crystal, symmetry, case, method, remark, calculated band gap [eV], measured
Sn2PbCdS4, P4/mmm, -, BLYP, -, 0.00, -
Rb3Mn2Br7 (001), #139, 13.6 Å thick film, DFT-r2SCAN, not the ground state, 2.21, -
Ag3ZnIn8 (111), #221, 7.5 Å thick film, DFT-HSE06, -, 0.00, -
CuGaSTe (010), #9, 12.0 Å thick film, DFT-HSE06, -, 2.25, -
Nb2CSTe, #156, "two-dimensional crystal, N = 2 layers", HISS, -, 0.00, -
potassium hexafluoroantimonate (KSbF6), #225, "(001) surface plane, 4.5 Å thick film", HSE06@PBE, -, 7.95, -
NiSiSe (010), #29, 11.4 Å thick film, HISS, -, 0.70, -
Ta3TiC4 (100), #139, 11.0 Å thick film, TM, -, 0.00, -
C7NH3Se, #1, -, HSE06+D3(BJ), -, 2.27, -
ZrTiCoPd, -, "(110) thin film, thickness: approx. 8 Å, indexing: ordered cell, substitution: Ir for outermost Co", DFT-PBEsol, -, 0.00, -
ZnSc2Se4 spinel, -, -, rev-vdW-DF2, doubtful: the gap is so narrow that the bands may be crossed or inverted, 0.09, "band gap = 1.35 eV (powder, diffuse reflectance)"
MgTiRhPt, #111, -, DFT-HSE06, -, 0.00, -